First-principles data

Task: estimate the MACE-MPA-0 (machine-learned potential) result for rhombohedral ordered Na0.5Li0.5NbO3 (space group R3, rhombohedral).
Answer: mixing energy relative to NaNbO3 and LiNbO3 in the R-3 structure 6.894 meV per atom

Q: What does PET-OMat-S (machine-learned potential) give for monoclinic B4 Fe3 Os1 (space group Pm, monoclinic)?
A: The enthalpy of formation is -0.24 eV per atom.

Task: estimate the DFT (PBE) result for the (010) facet of orthorhombic C3 Hf2 Ti1 (space group Cmmm, orthorhombic) (t_film = 20.3 Å).
Answer: work function 4.30 eV

Q: What does DFT-LDA give for the (010) facet of orthorhombic ordered NiGe0.5Si0.5 (space group Pmc21, orthorhombic) (t_film = 5.7 Å) (remark: doubtful: it includes the strain energy of another functional's geometry)?
A: The specific surface energy is 2.30 J/m².

Task: estimate the PET-OMat-S (machine-learned potential) result for orthorhombic Nb1 Si4 W1 (space group Cmmm, orthorhombic).
Answer: shear modulus (VRH average) 137.7 GPa, E_Hill 332.6 GPa, Voigt-Reuss-Hill Poisson ratio ν_VRH 0.208, longitudinal acoustic velocity (polycrystalline average) 7.019 km s⁻¹, transverse wave speed cT in a polycrystalline solid 4.264 km s⁻¹ and Debye characteristic temperature from elastic data 579.0 K

Q: What does RPBE give for oxygen at the hydrogen position (O_H) (site 3 of 3) in orthorhombic Ba2 Cu1 H6 (space group Cmce, orthorhombic) (dopant: O, 8.33%)?
A: The density of states within about 0.4 eV of the Fermi energy is 0.164 states/eV per atom.

Task: estimate the PET-OMat-S (machine-learned potential) result for a neutral missing aluminum atom (V_Al) in orthorhombic Ag1 Al1 Cu1 (space group Imm2, orthorhombic) (vs. pure elements, 27 atoms/cell) (remark: doubtful).
Answer: formation energy 0.96 eV

Task: estimate the WC result for the (0001) facet of rhombohedral Au1 Cu3 O2 (space group R-3m, rhombohedral) (t_film = 8.7 Å).
Answer: theoretical energy band gap 0.29 eV

Task: estimate the PET-OMat-S (machine-learned potential) result for the (100) facet of orthorhombic Cu1 Ni2 Sn1 (space group Ama2, orthorhombic) (t_film = 8.5 Å).
Answer: specific surface energy 1.20 J/m²

Task: estimate the HSE06@PBE result for the (010) facet of orthorhombic Mg1 O3 Zn2 (space group Imm2, orthorhombic) (t_film = 9.7 Å).
Answer: theoretical direct band gap 3.526 eV
Experimentally, Mg1 O3 Zn2 (alloy, P63mc) has a band gap of 3.99 eV (film, optical transmission).

Q: What does vdW-DF-cx give for rhombohedral LN (space group R3c, rhombohedral) (remark: doubtful: it includes the strain energy of another functional's geometry)?
A: The enthalpy of formation is -2.76 eV per atom.
Experimentally, it has a formation enthalpy of -1342 kJ/mol (rhombohedral, powder, 298 K, oxide melt solution calorimetry with thermochemical cycle).

Task: estimate the DFT (PBE) result for the (111) facet of antifluorite diiridium phosphide (t_film = 12.9 Å).
Answer: mean nearest-neighbour distance 2.401 Å, film thickness (nucleus to nucleus) 11.08 Å and separation of the closest pair of atoms 2.387 Å

Q: What does DFT (PBEsol) give for the (100) facet of orthorhombic ordered ZnSe0.5S0.5 (space group Pmn21, orthorhombic) (t_film = 5.8 Å)?
A: The mean nearest-neighbour distance is 2.300 Å, the film thickness (nucleus to nucleus) is 4.288 Å and the separation of the closest pair of atoms is 2.239 Å.

Q: What does DFT (PBE) give for tellurium at the arsenic position (Te_As) in tetragonal As1 Ga2 In1 P2 (space group I-4m2, tetragonal) (1 in every 5 substituted)?
A: The substitution energy E_sub is 0.90 eV.

Task: estimate the PET-MAD-S 1.6+D3(BJ) (machine-learned potential) result for 2H-WSSe (space group P63mc, hexagonal).
Answer: enthalpy of formation -0.81 eV per atom

Q: What does PBE+D3(BJ) give for monoclinic ordered WSe0.75Te1.25 (space group Pm, monoclinic)?
A: The enthalpy of formation is -0.20 eV per atom.

Task: estimate the DFT-LDA result for a sheet of Sb2S3 (space group C2/m) (1 layer).
Answer: energy of cleavage 0.18 J/m²

Q: What does DFT (PBEsol) give for monoclinic ordered Sn0.5Ge0.5Te (space group Cm, monoclinic)?
A: The theoretical direct band gap is 0.170 eV.

Q: What does RPBE give for niobium at the tungsten position (Nb_W) in tetragonal tungsten disilicide (biaxial ε∥ = -2.4% on (001), doping level 1/9) (remark: doubtful: it includes the strain energy of another functional's geometry)?
A: The substitution energy E_sub is -0.31 eV.

Q: What does PET-OMat-S (machine-learned potential) give for a sheet of AlF3?
A: The max. Γ phonon freq. (computed cell) is 689.9 1/cm.

Task: estimate the WC result for a neutral missing aluminum atom (V_Al) in monoclinic ordered Sc0.75Al0.25N (space group C2/m, monoclinic) (32-atom host supercell) (remark: doubtful: the moment doesn't fit the electron count, so bands are partly filled on this k-mesh).
Answer: cell spin magnetic moment 1.348 Bohr magnetons and highest spin magnetic moment among all atomic sites 0.169 Bohr magnetons

Task: estimate the DFT-LDA result for the (110) facet of tetragonal chromium disulfide (space group I-42d, tetragonal) (t_film = 5.4 Å) (remark: doubtful: the cells may differ in a second way, such as a distortion that only some of them made, so their differences needn't come from the stated change).
Answer: magnetic moment 0.58 μB/atom

Task: estimate the DFT (PBE) result for the (010) facet of monoclinic ordered Cd0.75Hg0.25S0.5Se0.5 (space group Cm, monoclinic) (t_film = 4.3 Å).
Answer: valence band maximum below the vacuum level 5.91 eV

Q: What does r2SCAN+D3(BJ) give for a sheet of InTe (space group R3m) (3 layers)?
A: The orientationally averaged effective hole mass (harmonic average) is 0.915 m0.

Task: estimate the vdW-DF-cx result for Ti2Br3Cl5 (space group P1).
Answer: mean atomic volume 26.5 Å^3/atom

Q: What does HSE06 hybrid DFT give for the (11-20) facet of trigonal Al1 Ga1 N1 P1 (space group P3m1, trigonal) (t_film = 3.5 Å)?
A: The theoretical energy band gap is 3.54 eV.

Q: What does HSE06@PBE give for wurtzite zinc(II) selenide?
A: The theoretical energy band gap is 2.42 eV.
As measured, ZnSe (P63mc) has a band gap of 2.8 eV (wurtzite).

Task: estimate the SevenNet-0+D3(BJ) (machine-learned potential) result for a neutral missing oxygen atom (V_O) in cubic Ba2 O6 Sn1 Ti1 (space group Fm-3m, cubic) (vs. pure elements, 30 atoms/cell).
Answer: formation energy 3.88 eV

Task: estimate the DFT (PBE) result for the (10-10) facet of hexagonal C1 In1 Nb1 Sc1 (space group P63mc, hexagonal) (t_film = 14.1 Å).
Answer: density of states within about 0.2 eV of the Fermi energy 0.595 states/eV per atom

Task: estimate the DFT (PBE) result for the (11-20) surface of delafossite AgRhO2 (space group R-3m) (4.7 Å film).
Answer: work function 4.50 eV

Task: estimate the DFT-LDA result for tin at the indium position (Sn_In) (next to 4 P) in tetragonal As1 In5 N2 P2 (space group I-4m2, tetragonal) (dopant: Sn, 10%).
Answer: theoretical energy separation between the highest filled and lowest empty states 0.000 eV

Q: What does revPBE give for a neutral Si vacancy (next to 1 Co, 1 Ir, 2 Ni and 6 Si) in IrCoNiSi6 (space group Imm2) (36-atom cell)?
A: The density of states within about 0.4 eV of the Fermi energy is 0.322 states/eV per atom.